1. P2Se3 [#14], -1.2% uniaxial strain along [100]: revPBE+D3(BJ) theoretical smallest valence-to-conduction band gap at the same k-point 0.950 eV
2. Rb2Pd3Te4 [#70], +2% uniaxial strain along [100]: PBE theoretical smallest valence-to-conduction band gap at the same k-point 0.674 eV
3. TiSiO4 [F-43m]: PBEsol theoretical smallest valence-to-conduction band gap at the same k-point 4.219 eV
4. cubic SrTiO3 [#221], +1% biaxial strain in the (001) plane: GW (G₀W₀@LDA) theoretical smallest valence-to-conduction band gap at the same k-point 3.765 eV; vs measured: unstrained SrTiO3 (perovskite, Pm-3m): smallest direct gap = 3.75 eV (ellipsometry)
5. wurtzite MgS [P63mc], started as Cmc21: B3LYP theoretical smallest valence-to-conduction band gap at the same k-point 4.993 eV
6. Na2Bi2S3Se [#44], -3.6% uniaxial strain along [010]: HSE06@PBE theoretical smallest valence-to-conduction band gap at the same k-point 0.967 eV
7. ScInGaN3 [P3m1], -0.8% biaxial strain in the (10-10) plane: PBE theoretical smallest valence-to-conduction band gap at the same k-point 1.524 eV
8. Ga3AlN4 [#156]: revPBE theoretical smallest valence-to-conduction band gap at the same k-point 1.968 eV; vs measured: Ga3AlN4 (alloy, P63mc): band gap = 3.95 eV (film, 106 nm, 300 K, spectroscopic ellipsometry)
9. bridgmanite (MgSiO3) [#62]: HSE06@PBE theoretical smallest valence-to-conduction band gap at the same k-point 7.902 eV; vs measured: MgSiO3 (enstatite, Pbca): band gap = 8.8 eV (300 K, normal-incidence specular reflectance)
10. Mg3ZnO4 [#123]: PBEsol theoretical smallest valence-to-conduction band gap at the same k-point 3.538 eV
11. SnSSe, ultrathin sheet, -1.5% uniaxial strain in its plane, at right angles to a shortest lattice vector: vdW-DF2 theoretical smallest valence-to-conduction band gap at the same k-point 1.019 eV
12. CdZn4S5 [R3m]: WC theoretical smallest valence-to-conduction band gap at the same k-point 1.350 eV; vs measured: CdZn4S5 (alloy, F-43m): band gap = 3.25 eV (film, 190 nm, optical absorption)
13. InAlSb2 [P3m1]: GW (G₀W₀@PBE) theoretical smallest valence-to-conduction band gap at the same k-point 1.009 eV
14. Ba3CdSn4O12 [#25], on the lattice of Ba3SrSn4O12: PBE theoretical smallest valence-to-conduction band gap at the same k-point 1.099 eV
15. perovskite CsCaF3: HSE06 theoretical smallest valence-to-conduction band gap at the same k-point 9.321 eV
16. NaLi2F3 [#71]: HSE06@PBE theoretical smallest valence-to-conduction band gap at the same k-point 9.774 eV
17. SnPt2S3Se3 [#156], -0.75% uniaxial strain along [11-20]: PBE0@PBE theoretical smallest valence-to-conduction band gap at the same k-point 2.066 eV
18. BaSrCa2Ti4O12 [#139]: optB86b-vdW theoretical smallest valence-to-conduction band gap at the same k-point 1.839 eV
19. SnO2 [#180]: HSE06@PBE theoretical smallest valence-to-conduction band gap at the same k-point 3.800 eV; vs measured: SnO2 (P42/mnm): band gap = 3.6 eV (n-type)
20. NbSe2F [P212121]: r2SCAN theoretical smallest valence-to-conduction band gap at the same k-point 0.663 eV
21. zinc-blende CuBr: PBEsol theoretical smallest valence-to-conduction band gap at the same k-point 0.439 eV; vs measured: band gap = 3.08 eV (direct)
22. InAsO4 [#152], +0.8% biaxial strain in the (0001) plane: HSE06@PBE theoretical smallest valence-to-conduction band gap at the same k-point 4.296 eV
23. Sb2Se2Te [#160]: HSE06@PBE (remark: doubtful: the step to a band edge, which was taken from another method's bands, may not hold here) theoretical smallest valence-to-conduction band gap at the same k-point 0.210 eV
24. Sr2H3I [#164], +1% uniaxial strain along [1-100]: HSE06@PBE theoretical smallest valence-to-conduction band gap at the same k-point 3.590 eV